DFT results

| crystal | space group | theory | cell volume per atom [Å3/atom] | lab value |
|---|---|---|---|---|
| Ca2CeYO5 | Cmcm | r2SCAN+U | 14.6 | - |
| Ba2SrMoO6 | R-3 | HSE | 15.7 | - |
| CrAu₂ | P6/mmm | GGA-PBE | 17.4 | - |
| Mg4Ni3O5(OH)2F2 | P3m1 | r2SCAN+U | 9.6 | - |
| KTl₅S₃ | Cm | r²SCAN | 31.1 | - |
| VCo₃B₂ | P6/mmm | r²SCAN | 9.5 | - |
| LiBOF₂ | Pna2₁ | GGA-PBE | 11.2 | - |
| BaMgPd | Pnma | GGA-PBE | 27.9 | - |
| LaNiSi3 | I4mm | r²SCAN | 16.9 | - |
| Li4Cu2Se3 | P-3m1 | r2SCANh | 16.9 | - |
| PaTaO5 | C2/c | r²SCAN | 14.2 | - |
| tetragonal lanthanum vanadate | I4₁/amd | r2SCAN+D3 | 15.1 | LaVO4 (P21/c): volume = 13.90 Å³/atom (293 K, diffraction) |
| K2MnP2O7 | Pmmn | r2SCAN+U | 19.4 | - |
| CsEuI₃ | Pnma | GGA-PBE | 50.6 | - |
| FeMoF6 | R-3 | r2SCAN+rVV10 | 12.6 | - |
| BaGdThAs3 | P3m1 | r2SCAN+rVV10 | 29.5 | - |
| Cs₃P₇ | Cm | r2SCAN+rVV10 | 34.1 | - |
| barium monoferrite | P6₃22 | r2SCAN+rVV10 | 15.8 | BaFe2O4 (Cmc21): volume = 15.40 Å³/atom (diffraction) |
| TlV₂Se₂ | I4/mmm | GGA-PBEsol | 20.0 | - |
| ThMn₅ | Amm2 | r²SCAN | 18.1 | - |
| Ba2Ag17 | R-3m | r2SCAN+rVV10 | 20.2 | - |
| V₆GaSn | Pmna | GGA-PBE | 14.5 | - |
| cubic perovskite CsHgF₃ | Pm3̄m | PBE0 | 19.6 | volume = 19.09 Å³/atom (diffraction) |
| LaPtSb | P4/nmm | GGA-PBE | 26.1 | - |